{"compound": "Ir₂CoNi", "space_group": "I4̄m2", "method": "HSE12s+SOC", "calculated band-gap energy [eV]": 0.0}
{"compound": "AlY₃C", "space_group": "Pm3̄m", "method": "HSE06 hybrid DFT", "calculated band-gap energy [eV]": 0.0}
{"compound": "HfZrCoNi", "space_group": "Amm2", "method": "HISS", "calculated band-gap energy [eV]": 0.0}
{"compound": "NaCuMnSe₂", "space_group": "P3m1", "method": "DFT-LDA", "calculated band-gap energy [eV]": 0.2}
{"compound": "Ca₂Pb₂AsP", "space_group": "P4mm", "method": "r2SCAN+D3(BJ)", "calculated band-gap energy [eV]": 0.0}
{"compound": "Ti₄Cu₃Ni₃", "space_group": "Cmmm", "system": "superlattice with 1/1 periodicity", "method": "HSEsol", "calculated band-gap energy [eV]": 0.0}
{"compound": "Pt2Mo-type VNi₂", "space_group": "Immm", "method": "optB86b-vdW", "calculated band-gap energy [eV]": 0.0}
{"compound": "Al", "space_group": "Cmcm", "method": "HSE06 hybrid DFT", "calculated band-gap energy [eV]": 0.0, "observed": "Al (phase not stated): band gap 0 eV (a metal, no gap)"}
{"compound": "VCrGaC", "space_group": "P-3m1", "method": "r2SCAN meta-GGA", "calculated band-gap energy [eV]": 0.0}
{"compound": "Co₂HfSiGe", "space_group": "I4mm", "system": "superlattice with 3/3 periodicity", "method": "BEEF-vdW", "calculated band-gap energy [eV]": 0.0}
{"compound": "Ca₂Ir₂In", "space_group": "Immm", "method": "SCAN", "calculated band-gap energy [eV]": 0.0}
{"compound": "ordered Pd₃Se₀.₅S₀.₅", "space_group": "Amm2", "system": "superlattice with 1/1 periodicity", "method": "HISS", "calculated band-gap energy [eV]": 0.0}
{"compound": "BaSrAu₂Si₂", "space_group": "P6̄m2", "system": "superlattice with 4/4 periodicity", "method": "HSE06 hybrid DFT", "calculated band-gap energy [eV]": 0.0}
{"compound": "HfAuIn", "space_group": "F4̄3m", "method": "DFT-LDA", "calculated band-gap energy [eV]": 0.4}
{"compound": "Mg2Ga2S5", "system": "sheet, two layers, turned 180°, S over S", "method": "HISS", "calculated band-gap energy [eV]": 3.0}
{"compound": "HfTi₂N", "space_group": "Cmc2₁", "method": "BEEF-vdW", "calculated band-gap energy [eV]": 0.0}
{"compound": "LuScMn₂Ru₂Ge₄", "space_group": "C222", "method": "r2SCAN meta-GGA", "calculated band-gap energy [eV]": 0.0}
{"compound": "MgTaPtAu", "space_group": "P4mm", "system": "superlattice with 1/1 periodicity", "method": "HSE06 hybrid DFT", "calculated band-gap energy [eV]": 0.0}
{"compound": "Ti₄AlGaO₂", "space_group": "P3̄m1", "system": "superlattice with 2/2 periodicity", "method": "HSE06 hybrid DFT", "calculated band-gap energy [eV]": 0.0}
{"compound": "PNBrCl", "space_group": "Cm", "system": "1 + 1 superlattice", "method": "evGW@r2SCAN", "calculated band-gap energy [eV]": 7.6}
{"compound": "MgAlB₄", "space_group": "P6/mmm", "system": "superlattice with 2/2 periodicity", "method": "HSE06 hybrid DFT", "calculated band-gap energy [eV]": 0.0, "observed": "MgAlB4 (phase not stated): band gap 0 eV (a metal, no gap)"}
{"compound": "PbZnSeTe", "system": "2D slab, bilayer, one layer rotated by 180°, Se directly above Zn", "method": "HISS", "calculated band-gap energy [eV]": 1.7}
{"compound": "Pb₂Cd₂S₃Se", "space_group": "R3m", "method": "MN12-SX", "calculated band-gap energy [eV]": 1.6}
{"compound": "Ca₆SiGeO₂", "space_group": "P4/mmm", "system": "superlattice with 2/2 periodicity", "method": "HSE03", "remark": "doubtful: differences from other cells or methods may come from unequal k-meshes, smearings or other settings", "calculated band-gap energy [eV]": 0.4, "observed": "Ca6SiGeO2 (alloy, Pnma): band gap 0.84 eV (diffuse reflectance)"}